Simulation summary

formula; symmetry; case; functional; mean atomic volume [Å³/atom]; experiment
Ta₆WPd; I4/mmm; -; mBEEF; 16.7; -
C₇H₁₀O₅; P2₁; under an applied pressure of 6 GPa; PET-OMAD-S+D3(BJ) (machine-learned potential); 6.9; C7H10O5 (P21) at ambient pressure: volume 8.64 Å³/atom (293 K, diffraction)
Rh; Fm-3m; +2% biaxial strain in the (110) plane; HSE06; 13.9; unstrained Rh (Fm-3m): volume 13.75 Å³/atom (diffraction)
Mg₃Zn₄Si₂; P-62m; -; HSEsol+SOC; 16.6; -